Calculated properties

Formula & Symmetry & System & Functional & Remark & Result & expt. \\
\hline
SbSO & I4/mmm, no. 139 & - & r2SCAN & - & lattice constant a 3.824 Å; lattice constant c 14.34 Å; density 5.380 g/cm³; mean distance to the nearest neighbour 2.201 Å & - \\
ZrCu2Ni2Ga & Imm2, no. 44 & biaxial ε_∥ = -1%, (001) plane & r2SCAN & - & lattice constant a 4.704 Å; lattice constant b 4.856 Å; lattice constant c 6.879 Å; density 8.570 g/cm³; mean distance to the nearest neighbour 2.509 Å; shortest distance from Ga to its first shell of neighbours 2.763 Å & - \\
hexagonal CrSi2 & - & uniaxial strain ∥ [0001]: -2.4% & r2SCAN & - & lattice constant a 4.390 Å; lattice constant c 6.165 Å; density 5.236 g/cm³; mean distance to the nearest neighbour 2.414 Å; shortest distance from Cr to its first shell of neighbours 2.415 Å; longest distance from Cr to its first shell of neighbours 2.537 Å & unstrained CrSi2 (C40, P6222): density 4910 kg/m³; unstrained CrSi2 (γ hP9, P6222): a = 4.42 Å \\
Li & Im-3m & - & r2SCAN & - & lattice constant a 3.478 Å; density 0.548 g/cm³; mean distance to the nearest neighbour 3.012 Å; mean distance from Li to its 8 nearest neighbours 3.012 Å & a = 3.509 Å (298 K, isotopically 7Li), density 0.534 g/cm³ (at STP) \\
RbCd4P2As & R-3m, no. 166 & - & r2SCAN & - & lattice constant a 4.407 Å; lattice constant c 37.16 Å; density 5.356 g/cm³; mean distance to the nearest neighbour 2.727 Å & - \\
AgSnF6 & P-1, no. 2 & - & r2SCAN & doubtful: two programs disagree under PBEsol & lattice constant a 5.162 Å; lattice constant b 5.167 Å & a = 5.204, b = 5.253, c = 5.632 Å (powder, on the paper's own axes) \\
MgPtO3 & R3c, no. 161 & - & HSE06 & - & lattice constant a 5.128 Å; lattice constant c 13.65 Å; density 8.569 g/cm³; mean distance to the nearest neighbour 2.002 Å; mean distance from Mg to its 6 nearest neighbours 2.067 Å & - \\
η-Mn3N2 & - & uniaxial strain ∥ [001]: -1.6% & r2SCAN & - & lattice constant a 2.970 Å; lattice constant c 11.87 Å; density 6.118 g/cm³; mean distance to the nearest neighbour 1.970 Å; shortest distance from N to its first shell of neighbours 1.911 Å; longest distance from N to its first shell of neighbours 2.101 Å & unstrained Mn3N2 (I4/mmm): a = 2.977, c = 12.265 Å (powder, XRD Rietveld refinement) \\
In2Ga2AsP2Sb & P2 & +1% biaxial strain in the (100) plane & r2SCAN & - & lattice constant a 5.819 Å; lattice constant b 5.991 Å; lattice constant c 5.949 Å; density 5.027 g/cm³; mean distance to the nearest neighbour 2.500 Å; shortest distance from In to its first shell of neighbours 2.580 Å & - \\
ordered Cd0.4Zn0.6Se0.6Te0.4 & R3m, no. 160 & biaxial ε_∥ = +1%, (11-20) plane & r2SCAN & - & lattice constant a 4.276 Å; lattice constant c 53.11 Å; density 5.460 g/cm³; mean distance to the nearest neighbour 2.564 Å; shortest distance from Te to its first shell of neighbours 2.629 Å; longest distance from Te to its first shell of neighbours 2.817 Å & - \\
AuGeBi & P3m1, no. 156 & - & PBEsol & - & lattice constant a 4.101 Å; lattice constant c 4.771 Å; density 11.44 g/cm³; mean distance to the nearest neighbour 2.681 Å & - \\
Ag2HgGeTe4 & I-42m, no. 121 & - & r2SCAN & - & lattice constant a 6.376 Å; lattice constant c 12.71 Å; density 6.424 g/cm³; mean distance to the nearest neighbour 2.695 Å; shortest distance from Ag to its first shell of neighbours 2.765 Å; longest distance from Ag to its first shell of neighbours 2.765 Å & - \\
AgIn2AsTe2 & I-4m2, no. 119 & - & r2SCAN & - & lattice constant a 4.451 Å; lattice constant c 19.46 Å; density 5.753 g/cm³; mean distance to the nearest neighbour 2.724 Å & - \\
Sr2CaSnTe4 & P2/m, no. 10 & - & PBEsol & - & lattice constant a 7.917 Å; lattice constant b 4.564 Å; lattice constant c 7.933 Å; density 5.185 g/cm³; mean distance to the nearest neighbour 3.204 Å; β of the conventional cell 109.4 ° & - \\
CsLiSnBr4Cl2 & C2, no. 5 & biaxial ε_∥ = -1%, (001) plane & HSE06 & - & lattice constant a 6.752 Å; lattice constant b 11.88 Å; lattice constant c 8.117 Å; density 3.313 g/cm³; mean distance to the nearest neighbour 2.646 Å; shortest distance from Br to its first shell of neighbours 2.607 Å & - \\
Sr2AsBr & R-3m, no. 166 & - & r2SCAN & - & lattice constant a 4.552 Å; lattice constant c 22.22 Å; density 4.124 g/cm³; mean distance to the nearest neighbour 3.144 Å; shortest distance from Sr to its first shell of neighbours 3.064 Å; longest distance from Sr to its first shell of neighbours 3.381 Å & - \\